AlBN2 (space group P2_1/m)
functional: rev-vdW-DF2
volume: 11.2 Å³ per atom

TaVSe4 (space group P2/m)
functional: r2SCAN+D3(BJ)
volume: 21.7 Å³ per atom

LaMnSbO6 (space group P312)
functional: r²SCAN
volume: 13.2 Å³ per atom

Si3NbC2N2 (space group R3m)
functional: r²SCAN
volume: 9.1 Å³ per atom

Ge3Pb3C4 (space group R3m)
functional: r²SCAN
volume: 18.0 Å³ per atom

elpasolite Cs2NaYBr6
functional: GGA-PBEsol
volume: 35.3 Å³ per atom
measured: volume 36.12 Å³/atom (diffraction)

Co2Cu3 (space group R-3m)
functional: rVV10
volume: 11.7 Å³ per atom

GaPdMn2N (space group P4/mmm)
functional: PET-OMat-S (machine-learned potential)
remark: not the ground state
volume: 12.8 Å³ per atom

V5Pb (space group Cmmm)
functional: r2SCAN+SOC
volume: 14.8 Å³ per atom

PuCoC2 (space group Amm2), (001)-plane biaxial strain: +0.75%
functional: GGA-PBEsol
volume: 11.8 Å³ per atom

C4H8N10O8 (space group P-1)
functional: HSE06+D3(BJ)
volume: 9.8 Å³ per atom
measured: volume 9.79 Å³/atom (296 K, diffraction)

Li3PSe4 (space group Pmn2_1), (010)-plane biaxial strain: -1.6%
functional: r²SCAN
volume: 22.8 Å³ per atom

NaSbO3 (space group Cmcm)
functional: r²SCAN
volume: 11.4 Å³ per atom
measured: NaSbO3 (R-3): volume 12.92 Å³/atom (diffraction)

InGa5P2As4 (space group Pm)
functional: HSE
volume: 22.9 Å³ per atom

Zn3InAlSe6 (space group R3), (0001)-plane biaxial strain: +3%
functional: r²SCAN
volume: 25.9 Å³ per atom

AlB3As4 (space group R3m)
functional: r²SCAN
volume: 15.9 Å³ per atom

Cs5AgO2Te (space group P4/mmm)
functional: TPSS
volume: 40.2 Å³ per atom

Cr2MoVN4 (space group P-6m2), (0001)-plane biaxial strain: -2.25%
functional: GGA-PBEsol
volume: 8.2 Å³ per atom

Mn2CoSi3 (space group Cmmm)
functional: PET-OMat-S (machine-learned potential)
remark: not the ground state
volume: 13.2 Å³ per atom

La2CrIr3P4 (space group P-4m2)
functional: LAK
volume: 17.6 Å³ per atom

Y3Ru2Zn4 (space group C2/m)
functional: r2SCAN+SOC
volume: 19.4 Å³ per atom

NbW3Se8 (space group Imm2)
functional: GFN1-xTB (tight binding)
volume: 18.5 Å³ per atom

Zr6IrBiSb (space group P-62c)
functional: PET-OMat-S (machine-learned potential)
volume: 22.4 Å³ per atom

Pb2Zn2Se3Te (space group P3m1)
functional: GGA-PBEsol
volume: 30.0 Å³ per atom